PET-OMAD-S (machine-learned potential) predicts that hexagonal BaAlSi (P-6m2) ((0001) plane strained biaxially by -1.5%) has a volume of 26.3 Å^3/atom.
PBE+D3(BJ) predicts that rhombohedral LiSnTeSe (R3m) has a computed band-gap energy of 0.00 eV.
In the lab, BN (cubic (c-BN), F-43m) shows a shear modulus of 405 GPa. In the lab, BN (α, P63/mmc) shows a Young's modulus of 33.73 GPa (ceramic, 298 K, hot-pressed, perpendicular to pressing direction). r²SCAN predicts that cubic BN (Fm-3m) has a VRH shear modulus G of 328.0 GPa, an E_Hill of 772.5 GPa, a stiffness matrix element C11 of 542.1 GPa, a stiffness matrix element C12 of 327.7 GPa and a stiffness matrix element C44 of 662.5 GPa.
PBE predicts that PbFe2SnO6 (P4/mmm) (at 1.5 GPa) has a volume of 11.5 Å^3/atom.
In the lab, HgS (P3221) at ambient pressure shows a band gap of 2.0 eV. LAK predicts that trigonal HgS (P3121) (1 GPa) has a computed band-gap energy of 0.00 eV.
WC gives MnNiAl (P63/mmc) a net spin moment of 1.05 μB/atom.
PBE+D3(BJ) predicts that tetragonal GaVS2Se2 (P-4m2) ((001) plane strained biaxially by -4.5%, remaining dimensions unchanged) (remark: doubtful) has an energy difference ΔE with respect to the unstrained lattice of 26.19 meV/atom.
SevenNet-l3i5 (machine-learned potential) gives ScHf4N5 (I4/m) (-3% uniaxial strain along [110], other dimensions held) an energy difference ΔE with respect to the unstrained lattice of 14.70 meV/atom and an axial stress under uniaxial loading (tensile positive) of -13.93 GPa.
r²SCAN gives monoclinic Sn5Ge11 (Pm) a volume of 26.6 Å^3/atom.
GFN1-xTB (tight binding) gives GeSi2N4 (Pm) (+2.4% biaxial strain in the (001) plane, other dimensions held) a mh* (harmonic average over directions) of 1.955 m_e, an energy difference ΔE with respect to the unstrained lattice of 15.25 meV/atom and a mean in-plane stress (negative in compression) of 8.330 GPa.
PBEsol gives monoclinic SiGe5N8 (Cc) ((001) plane strained biaxially by -2.4%) a volume of 11.7 Å^3/atom.
GW (G0W0@PBE) predicts that ZrPtS4 (P2/m) (remark: doubtful: the step to a band edge, which was taken from another method's bands, may not hold here) has a computed smallest direct gap of 1.306 eV.
PBE gives Nb2VGe2 (P4/mbm) a largest local spin magnetic moment μ_spin of 0.350 μB.
PBEsol gives hexagonal SiC (P-6m2) a DOS within ~0.2 eV of EF of 0.285 states/eV per atom, a mean magnitude of the group velocity on the Fermi surface of 10.87 10⁵ m/s and a structural energy difference relative to the Cm form of 963.7 meV/atom.
SevenNet-0 (machine-learned potential) predicts that hexagonal Ti4TeS3 (P-6m2) has a formation enthalpy of -1.22 eV atom⁻¹.
PW91 gives trigonal In2AlN3 (P-3m1) (8 GPa) (remark: doubtful) a mh* (harmonic average over directions) of 0.685 m_e.
PET-OMat-S (machine-learned potential) gives trigonal HgMgSe2 (P3m1) (remark: without LO-TO splitting) an ω_max(Γ) of 257 1/cm.
MACE-MPA-0 (machine-learned potential) predicts that D022 NbAl3 (I4/mmm) ((001) plane strained biaxially by +2.25%, remaining dimensions unchanged) (remark: without LO-TO splitting) has an ω_max(Γ) of 317 1/cm.
As measured, MgTe (F-43m) has a band gap of 3.5 eV (quoted in the Experimental column of Table 1). GW (G0W0@LDA) gives NiAs-type MgTe (P63/mmc) a computed smallest direct gap of 2.547 eV.
MACE-MPA-0 (machine-learned potential) gives CoNi3 (Cmmm) a bulk modulus K of 218 GPa.
PBE+D3(BJ) gives cubic perovskite RbMgF3 (Pm-3m) a me* of 0.47 m_e.
PBEsol gives orthorhombic Fe2IrCo (Cmmm) (remark: doubtful) a unit cell dimension b of 11.97 angstrom.
MACE-MPA-0 (machine-learned potential) predicts that cubic CrTe2 (Pa-3) (remark: doubtful: it includes the strain energy of another functional's geometry) has a formation enthalpy of -0.17 eV atom⁻¹.
MEAM (force field) predicts that tetragonal Mn2CoFe (P4/mmm) (remark: without LO-TO splitting) has an ω_max(Γ) of 239 1/cm.
As measured, unstrained LaCuOSe (P4/nmm) has a band gap of 2.8 eV (direct). WC gives tetragonal LaCuOSe (P4/nmm) (+2% [100] uniaxial strain) a computed band-gap energy of 1.37 eV.
PBE predicts that TiVGe2 (Pmmm) has a volume of 15.4 Å^3/atom.
MACE-MPA-0 (machine-learned potential) gives ZrHf3O8 (C222) a volume of 14.4 Å^3/atom.
revTPSS predicts that orthorhombic Ag7In5 (Imm2) has a DOS within ~0.4 eV of EF of 0.254 states/eV per atom.
LDA predicts that orthorhombic Pt4AuCuSn2 (Amm2) has a formation enthalpy of -0.22 eV atom⁻¹.
rVV10 predicts that rhombohedral Sn3Si4C3Ge4 (R3m) (4 GPa) has a DOS within ~0.4 eV of EF of 0.297 states/eV per atom.
PET-MAD-S 1.6 (machine-learned potential) predicts that rhombohedral Zn2SnSiO6 (R3) ((0001) plane strained biaxially by +2.4%, remaining dimensions unchanged) has an energy difference ΔE with respect to the unstrained lattice of 17.41 meV/atom and a mean in-plane stress (negative in compression) of 10.81 GPa.
r²SCAN+D3(BJ) predicts that trigonal YI (P-3m1) has a volume of 35.5 Å^3/atom.